{"formula": "rutile SnO2", "sg": "P42/mnm", "xc": "PBE", "calculated direct band gap [eV]": 0.990, "measured": "band gap = 3.6 eV (bulk)"}
{"formula": "lithium niobate-type ZnGeO3", "case": "+1% biaxial strain parallel to (10-10)", "xc": "HSE06@PBE", "calculated direct band gap [eV]": 2.866}
{"formula": "B1 RbBr", "xc": "GW (G0W0@PBE)", "calculated direct band gap [eV]": 6.782, "measured": "band gap = 7.4 eV (rocksalt)"}
{"formula": "strontium aluminum hafnium oxide SrAl2HfO6", "sg": "P4/mmm", "case": "external pressure of 15 GPa", "xc": "GW (G0W0@PBE)", "calculated direct band gap [eV]": 4.538}
{"formula": "ZrS2", "sg": "P42/nmc", "xc": "mBJ", "calculated direct band gap [eV]": 1.425}
{"formula": "AlIn2P2Sb", "sg": "Imm2", "case": "uniaxial [001] strain of +1%", "xc": "WC", "calculated direct band gap [eV]": 0.180}
{"formula": "WMo3S4Se4", "sg": "P3m1", "case": "+2% biaxial strain in the (0001) plane", "xc": "WC", "calculated direct band gap [eV]": 0.701}
{"formula": "Bi2As2SeTe2S3", "case": "nanosheet", "xc": "RPBE", "calculated direct band gap [eV]": 0.755}
{"formula": "rock-salt LiCl", "case": "+2% equibiaxial strain in (001), other strain components zero", "xc": "HSE06", "calculated direct band gap [eV]": 7.709, "measured": "unstrained LiCl (rock salt, Fm-3m): band gap = 9.4 eV (mostly low-temperature values)"}
{"formula": "GeBi2Sb2Te7", "sg": "P-3m1", "case": "+3% equibiaxial strain in (0001), other strain components zero", "xc": "HSE06@PBE", "remark": "doubtful: the step to a band edge, which was taken from another method's bands, may not hold here", "calculated direct band gap [eV]": 0.506}
{"formula": "GeTe", "case": "nanosheet, biaxially strained in plane by +2%", "xc": "HSE06@PBE", "calculated direct band gap [eV]": 1.339}
{"formula": "ordered ZnSe0.75Te0.25", "sg": "Cm", "xc": "LDA", "calculated direct band gap [eV]": 0.836}
{"formula": "ordered Mg0.75Zn0.25S", "sg": "P4/mmm", "xc": "optB88-vdW", "calculated direct band gap [eV]": 1.660}
{"formula": "barium aluminum zirconium oxide BaAl2ZrO6", "sg": "I-42m", "xc": "HSE06@PBE", "calculated direct band gap [eV]": 4.791}
{"formula": "indium gallium aluminum nitride InGa2Al3N6", "sg": "Cm", "case": "uniaxial [001] strain of -0.5%", "xc": "r²SCAN", "calculated direct band gap [eV]": 2.511}
{"formula": "rock-salt KCl", "sg": "Fm-3m", "case": "at 8 GPa", "xc": "HSE06", "calculated direct band gap [eV]": 7.442, "measured": "KCl (rock-salt, Fm-3m) at ambient pressure: band gap = 8.5 eV (approximate)"}
{"formula": "Hg11Ga4P4Cl16", "sg": "C2/m", "case": "+1% uniaxial strain along [001]", "xc": "r2SCAN+D4", "calculated direct band gap [eV]": 2.720}
{"formula": "SnGeBi4Te8", "sg": "C2/m", "xc": "PBE0", "calculated direct band gap [eV]": 1.318}
{"formula": "scandium aluminum oxide ScAlO3", "sg": "Pm-3m", "xc": "GW (G0W0@PBEsol)", "calculated direct band gap [eV]": 4.123}
{"formula": "Mo2SSe3", "case": "sheet, +2% uniaxial strain in its plane, at right angles to a shortest lattice vector", "xc": "r²SCAN", "calculated direct band gap [eV]": 1.636}
{"formula": "HfW2S3Se3", "case": "sheet, +1% biaxial strain in its plane", "xc": "HSE06@PBE", "calculated direct band gap [eV]": 0.949}
{"formula": "indium gallium arsenide In2GaAs3", "sg": "P3m1", "case": "+3% biaxial strain parallel to (0001)", "xc": "PBE+SOC", "remark": "doubtful: the gap is so narrow that the bands may be crossed or inverted", "calculated direct band gap [eV]": 0.117}
{"formula": "gallium aluminum oxide GaAlO3", "sg": "R32", "case": "-3.6% equibiaxial strain in (10-10), other strain components zero", "xc": "HSE06@PBE", "calculated direct band gap [eV]": 6.340, "measured": "GaAlO3 (alloy, R-3c): band gap = 6.45 eV (film, XPS energy-loss onset)"}
{"formula": "ScGe2SbS5", "sg": "P3m1", "xc": "LDA", "calculated direct band gap [eV]": 0.803}
{"formula": "ZnTe", "sg": "F-43m", "xc": "GW (G0W0@PBE)", "calculated direct band gap [eV]": 2.061, "measured": "band gap = 2.26 eV (298 K)"}
{"formula": "w-BN", "case": "uniaxial [1-100] strain of +2%", "xc": "HSE06@PBE", "calculated direct band gap [eV]": 9.661, "measured": "BN (hexagonal (layered), P63/mmc): smallest direct gap = 6.42 eV (film, 300 K, photocurrent excitation spectroscopy)"}
{"formula": "HfSSe", "sg": "P21/m", "case": "uniaxial [001] strain of +1.6%, laterally clamped", "xc": "GW (G0W0@PBE)", "calculated direct band gap [eV]": 1.522}
{"formula": "SnSi5C6", "sg": "P3m1", "case": "+2.4% equibiaxial strain in (0001), other strain components zero", "xc": "PBE+D3", "calculated direct band gap [eV]": 2.610}
{"formula": "sodium nickel oxide Na2NiO2", "sg": "Immm", "xc": "TPSS", "calculated direct band gap [eV]": 1.241}
{"formula": "magnesium cadmium sulfide MgCd2S3", "sg": "P63mc", "case": "external pressure of 1.5 GPa", "xc": "PBE", "calculated direct band gap [eV]": 1.662}
{"formula": "tetragonal Ruddlesden-Popper Sr3Hf2O7", "sg": "I4/mmm", "case": "at 4.5 GPa", "xc": "r²SCAN", "calculated direct band gap [eV]": 4.487}
{"formula": "hafnium zirconium tin oxide HfZrSnO6", "sg": "P3m1", "case": "external pressure of 15 GPa", "xc": "HSE06", "calculated direct band gap [eV]": 4.818}